| formula | symmetry | experiment | method | remark | result |
|---|---|---|---|---|---|
| As1 Nb1 Si1 | P4/nmm, No. 129 | volume = 16.04 Å³/atom (diffraction) | MACE-MPA-0 (machine-learned potential) | - | atomic volume 16.4 Å³/atom |
| CdZn3Se4 | Cm | - | DFT-PBEsol | without LO-TO splitting | highest Γ-point phonon frequency 216 cm-1 |
| layered LiNbO₂ | - | - | DFT-PBEsol | doubtful | me* 1.69 m₀ |
| antifluorite Mg₂Ge | Fm3̄m, No. 225 | band gap = 0.54 eV (polycrystal) | hybrid DFT (HSE06) | - | calculated band gap Eg 0.51 eV |